formula & symmetry & theory & remark & highest-frequency Γ mode without LO–TO splitting [cm⁻¹] & experimental value \\
\hline
Cl$_{5}$CsPbSn & Fmmm & LDA & without LO-TO splitting & 226 & - \\
α-aluminum sulfide & P6$_{1}$ & PBE & without LO-TO splitting & 483 & - \\
HfSSe$_{3}$Sn & P3m1 & PBE+D3(BJ) & without LO-TO splitting & 292 & - \\
rock-salt KCl & Fm-3m & PBE+D3(BJ) & without LO-TO splitting & 147 & highest zone-centre phonon 145.4 cm⁻¹ \\
AlFeO$_{6}$Sb$_{2}$ & C2/m & MACE-MPA-0 (machine-learned potential) & without LO-TO splitting & 705 & - \\
GeNbO$_{4}$ & Cmmm & MACE-MPA-0 (machine-learned potential) & without LO-TO splitting & 609 & - \\
hafnium(IV) nitride & I$\bar{4}$3d & PBEsol & without LO-TO splitting & 797 & - \\
K2Ag2SeTe & P4mm & PBEsol & without LO-TO splitting & 143 & - \\